Calculated properties

Ga5AlP4As2 in P3m1 (+2% uniaxial strain along [11-20]) was studied in M06-SX, where its calculated band gap equals 1.14 eV.

chalcopyrite CdSiP$_{2}$ ((100) in-plane biaxial strain of +2%) was studied in r2SCAN0, where its calculated band gap equals 2.94 eV. When unstrained CdSiP2 (chalcopyrite, I-42d) is measured, the band gap is 2.21 eV.

CaPd$_{3}$B (calcium palladium boride) in P4mm was studied in HSE06, where its calculated band gap equals 0.00 eV.

intermetallic AgLa in Pm$\bar{3}$m was studied in LDA, where its calculated band gap equals 0.00 eV. In experiments on it, the band gap is 0 eV (a metal, no gap).

Within DD-r2SCANH, wurtzite BP in P6$_{3}$mc is found to have a calculated band gap of 1.80 eV. Measurements on BP (F-43m) find a band gap of 2.0 eV (300 K).

Within optPBE-vdW, intermetallic CoPt$_{2}$Cu in P4/mmm is found to have a calculated band gap of 0.00 eV.

Within vdW-DF3-opt1, W$_{3}$MoS$_{4}$Te$_{4}$ in P3m1 ((0001) in-plane biaxial strain of -3%) is found to have a calculated band gap of 0.00 eV.

Within HSE06, In3GaP3Sb in Pm is found to have a calculated band gap of 0.17 eV.

Within HSE06, intermetallic TaRu$_{2}$In in Fm$\bar{3}$m (remark: doubtful) is found to have a calculated band gap of 0.43 eV.

Al$_{2}$NP in Pmn2$_{1}$ (P = 3 GPa) was studied in PBEsol (remark: doubtful: the gap is so narrow that the bands may be crossed or inverted), where its calculated band gap equals 0.13 eV.

Hf$_{2}$Te (hafnium telluride) in I4/mmm (using the Ti$_{2}$Te cell parameters) was studied in TM, where its calculated band gap equals 0.00 eV.

Na$_{2}$MgSiS$_{4}$ in I$\bar{4}$2m was studied in DD-r2SCANH, where its calculated band gap equals 5.31 eV.

Within mBEEF, intermetallic IrAl$_{5}$ in Pmmm is found to have a calculated band gap of 0.00 eV.

Within PBEsol, ordered Cd$_{0.75}$Zn$_{0.25}$Se in P$\bar{4}$m2 is found to have a calculated band gap of 0.57 eV.

Ga$_{2}$Al$_{2}$PSb$_{3}$ in Pmm2 (using the Ga$_{2}$Al$_{2}$PAs$_{3}$ cell parameters) was studied in HISS, where its calculated band gap equals 0.98 eV.

Within HSE06, BaSrCd$_{4}$Ag$_{2}$Zn$_{2}$ in Amm2 is found to have a calculated band gap of 0.00 eV.

intermetallic Ag$_{3}$Cu in I4/mmm was studied in PBEsol, where its calculated band gap equals 0.00 eV.

ScNaTe$_{2}$ (scandium sodium telluride) in R3m was studied in GW (G0W0 from r2SCAN), where its calculated band gap equals 2.16 eV. Measurements on ScNaTe2 (R-3m) find a band gap of 1.2 eV (powder, optical absorption).

RuB (ruthenium boride) in I4$_{1}$md was studied in HSE06, where its calculated band gap equals 0.00 eV.

In$_{2}$Al$_{2}$AsSb$_{3}$ in Pmm2 (using the In$_{2}$Ga$_{2}$AsSb$_{3}$ cell parameters) was studied in evGW0@r2SCAN, where its calculated band gap equals 1.13 eV.

Within PBEsol+D3, wurtzite BeS is found to have a calculated band gap of 4.77 eV. Experimentally, BeS (F-43m) has a band gap of 5.5 eV.

intermetallic Ta$_{2}$WTi in Fm$\bar{3}$m was studied in HSE06, where its calculated band gap equals 0.00 eV.

CsNa$_{2}$P (cesium sodium phosphide) in R$\bar{3}$m (using the CsNa$_{2}$As cell parameters) was studied in HSE06, where its calculated band gap equals 0.79 eV.

Within SCAN+rVV10, TlInS (thallium indium sulfide) in P3m1 is found to have a calculated band gap of 0.00 eV.

LiNbO3-type MgTiO$_{3}$ was studied in r2SCANh, where its calculated band gap equals 4.79 eV. Measurements on MgTiO3 (R-3) find a band gap of 3.7 eV (298 K).

Fr$_{4}$Au$_{4}$Se$_{3}$S in Imm2 was studied in TASK, where its calculated band gap equals 3.01 eV.

Mn in Fm-3m was studied in N12-SX, where its calculated band gap equals 0.00 eV. Experiment gives Mn (P4132) a band gap of 0 eV (a metal, no gap).

Within PBEsol, Al$_{4}$HfTiO$_{10}$ (aluminum hafnium titanium oxide) in Amm2 is found to have a calculated band gap of 3.14 eV.

HfPt$_{2}$Si$_{2}$ (hafnium platinum silicide) in I4/mmm was studied in TM, where its calculated band gap equals 0.00 eV.

Within GW (G0W0 from HSE06), ordered Sc$_{0.5}$Al$_{0.5}$N in Cmmm is found to have a calculated band gap of 2.26 eV.

zinc-blende BeSe in F$\bar{4}$3m (+1% biaxial strain in (001), no Poisson relaxation) was studied in HSE06, where its calculated band gap equals 3.48 eV. When unstrained BeSe (F-43m) is measured, the band gap is 4.2 eV.

intermetallic V$_{4}$Mn$_{5}$Os in Cmmm was studied in r²SCAN (remark: doubtful), where its calculated band gap equals 0.00 eV.